r2SCAN+D3(BJ) predicts that TaTi2SiC4 (#156) has an atomic volume of 12.6 Å³/atom. MACE-MPA-0 (machine-learned potential) gives Pt7AlGe2 (#139) an atomic volume of 16.1 Å³/atom. PBEsol gives Cs2MgBrCl3 (#71) an atomic volume of 32.1 Å³/atom. LDA gives SiGe5C4 (Cm) an atomic volume of 13.1 Å³/atom. r2SCAN gives Cu2CdGeSe2Te2 (P1) an atomic volume of 25.8 Å³/atom. r2SCAN gives Ca3Mg2Al (#123) an atomic volume of 29.2 Å³/atom. r2SCAN+rVV10+SOC predicts that SrTl2S2 (R-3m) has an atomic volume of 28.7 Å³/atom. PET-OMAD-S (machine-learned potential) gives TiAl5 (#65) an atomic volume of 15.7 Å³/atom. PBEsol gives ordered Ba0.5Sr0.5PdTe (#7) an atomic volume of 27.4 Å³/atom. r2SCAN predicts that Au3Cu (Pmmm) has an atomic volume of 16.1 Å³/atom. Experimentally, Au3Cu (Pm-3m) has a volume of 15.76 Å³/atom (diffraction). PET-OMat-S (machine-learned potential) predicts that FePd2Cu (#139) has an atomic volume of 13.8 Å³/atom. r2SCAN+D3(BJ)-ATM gives Sc6TeO12 (#148) an atomic volume of 11.3 Å³/atom. PBEsol gives Ga2Sn2Bi (#127) an atomic volume of 24.3 Å³/atom. r2SCAN predicts that Ca2Au2Cu (#71) has an atomic volume of 22.2 Å³/atom. PBEsol predicts that Zr2VTe4 (#12) has an atomic volume of 24.7 Å³/atom. PBEsol gives YScTa2O8 (P2) an atomic volume of 12.1 Å³/atom. r2SCAN predicts that V3Mo8 (#12) has an atomic volume of 14.9 Å³/atom. PET-OMat-S (machine-learned potential) predicts that Mo3W5Cr (#44) has an atomic volume of 15.6 Å³/atom. r2SCAN predicts that MgBe3C4N8 (#23) has an atomic volume of 10.4 Å³/atom. PET-MAD-S 1.6 (machine-learned potential) gives ordered Zr5Zn0.5Cd0.5Pb3 (#162) an atomic volume of 22.5 Å³/atom. PET-OMat-S+D3(BJ) (machine-learned potential) predicts that MgHg2SSe2 (#1) has an atomic volume of 27.0 Å³/atom. HSE06 gives Sn2ZnO3 (#31) an atomic volume of 20.0 Å³/atom. HSE06 gives MoRu3 (P63/mmc) an atomic volume of 13.7 Å³/atom. r2SCAN gives Sc6Bi3SbTe2 (#5) an atomic volume of 26.4 Å³/atom. HSE06 predicts that In2GaAs3 (Cmc21) has an atomic volume of 26.6 Å³/atom. r2SCAN gives NaGeF2Br (#11) an atomic volume of 19.0 Å³/atom. r2SCAN gives Ti2O3 (#60) an atomic volume of 10.1 Å³/atom. Experimentally, Ti2O3 (R-3c) has a volume of 10.44 Å³/atom (diffraction). HSE06 gives Y6Zn3Si2Ge (#12) an atomic volume of 22.1 Å³/atom. r2SCAN predicts that Mg3CdSc6Ag2 (I4mm) has an atomic volume of 21.8 Å³/atom. r2SCAN+D3(BJ)-ATM predicts that ordered Hf1.5Ti0.5IrAl8 (#107) has an atomic volume of 16.4 Å³/atom. PET-OMat-S (machine-learned potential) predicts that ZrMn6AlSn5 (#187) has an atomic volume of 16.9 Å³/atom. r2SCAN gives Cu2CdSiSe2Te2 (P1) an atomic volume of 25.1 Å³/atom.